| compound | space group | case | experimental value | theory | remark | result |
|---|---|---|---|---|---|---|
| ordered Ge0.5Si0.5S2 | I-4 | - | - | r2SCAN | - | volume 23.3 Å^3/atom |
| Ta-Zn-Ga compound Ta2ZnGa5 | P-4m2 | (113) surface plane | - | r2SCAN | - | work function Φ 4.22 eV |
| rock-salt uranium nitride | - | neutral nitrogen monovacancy (V_{N}) | - | PBEsol | - | M_tot(with vacancy) − M_tot(pristine) 1.82 Bohr magnetons |
| Mo2MnB2 | P4/mbm | (210) surface | - | r2SCAN | - | surface energy 3.23 J m-2 |
| Y2Ti2O5S2 | I4/mmm | - | - | r2SCAN | - | volumetric mass density 4.25 g/cc; energy relative to competing phases -34 meV/atom; cohesive energy of the solid 6.63 eV atom⁻¹ |
| Ba3SeO6 | C2/m | - | - | r2SCAN+rVV10 | - | volumetric mass density 6.23 g/cc; energy relative to competing phases -18 meV/atom; cohesive energy of the solid 4.96 eV atom⁻¹ |
| β-zirconium | Im-3m | (100) surface plane | - | the study of adsorption in BEEF-vdW (on RPBE's structures) | - | Bayesian error estimate σ for the adsorption energy of hydrogen (BEEF-vdW) 0.09 eV |
| uranium zirconium nitride (UZr3N4) | P2/c | temperature: 1600 | - | PET-OMat, by classical dynamics at 300 K | - | linear thermal expansion coefficient at 300 K from molecular dynamics with a universal interatomic potential 8.7 10⁻⁶/K |
| Hf-Pt-Zn compound HfPtZn2 | F-43m | - | - | r2SCAN | - | volumetric mass density 13.19 g/cc; energy relative to competing phases 79 meV/atom; cohesive energy of the solid 4.36 eV atom⁻¹; total DOS at the Fermi energy 0.40 per eV per atom |
| Ba3CoNb2O9 | P-3m1 | - | - | r2SCAN | - | volumetric mass density 6.48 g/cc; energy relative to competing phases -20 meV/atom; cohesive energy of the solid 6.24 eV atom⁻¹ |
| lutetium platinum silicide (LuPt2Si2) | I4/mmm | - | volume 16.67 Å³/atom (diffraction) | r2SCAN | - | volume 16.7 Å^3/atom |
| aluminum tungsten molybdenum oxide (Al7W12MoO48) | P1 | - | - | r2SCAN | - | bulk modulus K 44 GPa |
| barite-type barium manganate | - | - | - | r2SCAN+rVV10 | - | modulus of rigidity (G) 18 GPa; Young's modulus 49 GPa |
| FeSnB2O6 | R-3 | - | - | r2SCAN+U | - | modulus of rigidity (G) 66 GPa; Young's modulus 174 GPa |
| PdGa8Ge3Br32 | C2/m | - | - | rev-vdW-DF2 | - | formation energy from the elements -0.70 eV atom⁻¹ |
| elpasolite InNaCs2F6 | - | - | - | an optimally tuned hybrid (PBE-based, with a spin-orbit correction) | - | calculated lowest direct band gap minus fundamental band gap from the optimally tuned hybrid 0.00 eV |
| CdI2-type hafnium ditelluride | - | - | - | optB88-vdW | - | volume 30.9 Å^3/atom |
| zirconium germanide (Zr3Ge) | P42/n | (110) surface plane, slab: large | - | the study of adsorption in HSE06 (starting from r2SCAN's structures) | - | O adsorption energy (HSE06) -2.666 eV |
| titanium tantalum carbide (Ti2Ta2C3) | C2/m | (001) surface plane | - | r2SCAN | on (001), with the saddle 0.94 eV below the gas | H2O dissociation barrier starting from the gas-phase molecule at the r2SCAN level 0.00 eV |
| cesium tetratellurite | I-42d | - | - | a learned potential, harmonic, on a structure that the potential relaxed and DFT didn't | - | wavenumber of the lowest-lying q = 0 optical phonon computed with an ML potential (negative for an unstable mode) 20 cm⁻¹; highest Γ-point phonon frequency without LO-TO splitting (machine-learning potential) 812 cm⁻¹; phonon ω_min over cell-doubling q (ML potential, < 0 if imaginary) -12 cm⁻¹; wavenumber of the largest imaginary mode from a machine-learned force field (written as negative, 0 if absent) -12 cm⁻¹; MLIP maximum phonon frequency 814 cm⁻¹ |
| Mn2Ti3O8 | C2/m | (100) surface | - | HSE06, as a correction to r2SCAN+U+rVV10 | about 1.2 eV more on a face of like energy | E_vac − E_VBM (HSE06) 5.53 eV; hybrid-functional (HSE06) electron affinity at the most stable facet 2.46 eV |
| MgPb2TeO6 | Fm-3m | - | - | r2SCAN with spin-orbit coupling | - | relative weight of the Rashba component in the r2SCAN conduction-band-edge spin texture 0.00 %; r2SCAN VBM valley splitting 0.000 meV |
| rhodium ruthenium oxide (RhRu11O48) | C2 | - | - | r2SCAN+rVV10 | - | modulus of rigidity (G) 12 GPa; Young's modulus 28 GPa |
| YScZn | Pnma | - | - | r2SCAN | - | bulk modulus K 63 GPa |